Formula & Space group & experiment & Theory & Result \\
\hline
Na1 O8 Tb1 W2 & P2 & - & r2SCAN & V/N 12.5 Å^3/atom \\
Au1 Br4 Nb1 O2 & I4/m & - & r2SCAN+rVV10 & V$_{zz}$(Br) 37.68 10²¹ V/m²; η$_Q$(Br) 0.94; ⁷⁹Br NQR frequency 160.0 MHz; ⁷⁹Br nuclear quadrupole coupling constant 281.3 MHz \\
L11 PtCu & R-3m & - & r2SCAN+rVV10 & magnetic moment 0.00 μB per atom \\
Ga1 K1 O2 & Pna2$_1$ & Ga1 K1 O2 (Pbca): volume 15.07 Å³/atom (diffraction) & r2SCAN & V/N 15.3 Å^3/atom \\
Hg2AuSbF6 & R3 & - & r2SCAN+rVV10 & magnetic moment 0.00 μB per atom \\
CaRu2Si2 & I4/mmm & - & r2SCAN+rVV10 & magnetic moment 0.00 μB per atom \\
Ba1 F6 Sn1 & R$\bar{3}$ & - & r2SCAN+rVV10 & formation energy per atom -3.42 eV atom⁻¹ \\
Cu1 Li1 Pt2 & Pmm2 & - & phonons alone in PBEsol, at 300 K & electron λ$_{mfp}$(300 K) 17.8 nm \\
P2 Se6 Sr2 & P2$_1$/c & - & r2SCAN & formation energy per atom -1.14 eV atom⁻¹ \\
Li2MgGe & F-43m & - & the Wannier-Mott model (on r2SCAN's masses and permittivity) & Wannier exciton Bohr radius a$_X$ 95.3 angstrom; exciton binding energy in the hydrogenic Wannier model 0.005 eV \\
NiAs-type CoSb & - & - & r2SCAN & flat-surface solar absorptance 46 %; plasmonic quality factor −ε$_1$/ε$_2$ at 250 nm 0.41; reflectance (250 nm) 57 %; light transmittance τ$_v$ of a layer of thickness 10 nm under daylight illumination 43 %; reflectance contrast between polarisations at 250 nm 0 points; ratio of the two largest principal plasma energies (smaller/larger) 1 \\
Mo1 O13 V4 & P1 & - & HSE06 & calculated electronic band gap 2.89 eV \\